Calculated properties

- monoclinic Sr5Ga2 (C2/c): r2SCAN+D3(BJ) computed band-gap energy 0.0 eV
- B2 PtAl (110) surface (Pm-3m), 10.8 Å thick layer: DFT (PBEsol) computed band-gap energy 0.0 eV [expt.: bulk PtAl (P213): band gap = 0 eV (a metal, no gap)]
- tetragonal ScTi2PtN (I4/mcm): HSE06 hybrid DFT computed band-gap energy 0.0 eV
- monoclinic BiNbO4 (C2/c): MS1 computed band-gap energy 2.8 eV [expt.: BiNbO4 (phase not stated): band gap = 3.5 eV]
- YMoN3 (Ama2): r2SCAN+SOC computed band-gap energy 1.3 eV
- rhombohedral HfNiSi (10-11) surface (R-3m), 7.0 Å thick layer: HSE06 hybrid DFT computed band-gap energy 0.0 eV
- YMnGe, (001) surface slab, thickness: approx. 14 Å, indexing: ordered cell: HISS computed band-gap energy 0.0 eV
- tetragonal YbPb (101) surface (P4/mmm), 11.0 Å thick layer: HSE06 hybrid DFT computed band-gap energy 0.0 eV
- hexagonal SrGaSi (11-20) surface (P-6m2), 22.9 Å thick layer: HSE06 hybrid DFT computed band-gap energy 0.0 eV
- tetragonal RbCl2 (100) surface (I4/mmm), 9.0 Å thick layer: HISS computed band-gap energy 4.2 eV
- Pd4CuAl3 (P4/mmm), (110) surface, 8.6 Å film: HSE06 hybrid DFT computed band-gap energy 0.0 eV
- rhombohedral Ni3Al3Ga (R-3m): PBEsol+DMFT computed band-gap energy 0.0 eV
- Sn2GeS3, sheet: DFT (PBEsol) computed band-gap energy 1.3 eV
- rhombohedral Ag5Al3 (11-20) surface (R3m), 7.3 Å thick layer: r2SCAN+D3(BJ)-ATM computed band-gap energy 0.0 eV
- Ni5Si (P-62m): HSE06 hybrid DFT computed band-gap energy 0.0 eV
- GaB4As2P2Sb (P1): B3LYP computed band-gap energy 2.1 eV